According to r2SCAN, Hf2TaN4 (I4/mmm) has a net spin moment of 0.00 μ_B/atom.
According to r2SCAN, BaGe5 (Imma, No. 74) has a net spin moment of 0.00 μ_B/atom.
At the r2SCAN+rVV10 level, Pb7Tl2Ca3H4 (P4/mmm, No. 123) shows a net spin moment of 0.00 μ_B/atom.
According to HSE06+D3, CrO2H (R3m, No. 160) has a net spin moment of 0.00 μ_B/atom.
According to r2SCAN, Bi2SnPb (R-3m, No. 166) has a net spin moment of 0.00 μ_B/atom.
At the r2SCAN+rVV10 level, Th5SiSb3 (C2/m, No. 12) shows a net spin moment of 0.00 μ_B/atom.
At the r2SCAN level, MgZn(SeCN)4 (P-1) shows a net spin moment of 0.00 μ_B/atom.
At the r2SCAN level, tetragonal CoSe shows a net spin moment of 0.00 μ_B/atom.
According to r2SCAN, ZrURb2O6 (P4/mmm, No. 123) has a net spin moment of 0.00 μ_B/atom.
At the r2SCAN level, Pd5GaPb (P4/mmm) shows a net spin moment of 0.00 μ_B/atom.
At the r2SCAN level, Ga2CoMn (I4/mmm, No. 139) (remark: the magnetic order is undecided) shows a net spin moment of 0.00 μ_B/atom. Experiment gives Ga2CoMn (Fm-3m) a saturation moment per atom of 0.335 μB (5 K, magnetometry).
According to r2SCAN, Ta2Sr3O8 (Pm, No. 6) has a net spin moment of 0.00 μ_B/atom.
According to r2SCAN, Au3Rb4 (I-43d, No. 220) has a net spin moment of 0.00 μ_B/atom.
According to r2SCAN+rVV10, BaSn(BO3)2 (Pa-3) has a net spin moment of 0.00 μ_B/atom.
At the r2SCAN+rVV10 level, RbSnBi (P-6m2) shows a net spin moment of 0.00 μ_B/atom.
At the r2SCAN+D4 level, HgCuSCl (Pmma, No. 51) shows a net spin moment of 0.00 μ_B/atom.
According to r2SCAN+D4, chalcopyrite AgAlS2 (I-42d) has a net spin moment of 0.00 μ_B/atom.
At the r2SCAN level, TiNa2O3 (C2/c, No. 15) shows a net spin moment of 0.00 μ_B/atom.
At the r2SCAN+rVV10 level, ThTe3 (Cmcm, No. 63) shows a net spin moment of 0.00 μ_B/atom.
At the r2SCAN level, sulvanite-type VCu3Te4 shows a net spin moment of 0.00 μ_B/atom.
At the r2SCAN+rVV10 level, ScN3Cl2 (P-1, No. 2) shows a net spin moment of 0.00 μ_B/atom.
According to r2SCAN+rVV10, ReMo5K2S6 (Pm, No. 6) has a net spin moment of 0.00 μ_B/atom.
According to HSE06, PbPtSe2 (P-3m1) has a net spin moment of 0.00 μ_B/atom.
At the r2SCAN level, AlCu2Li (Fm-3m, No. 225) shows a net spin moment of 0.00 μ_B/atom.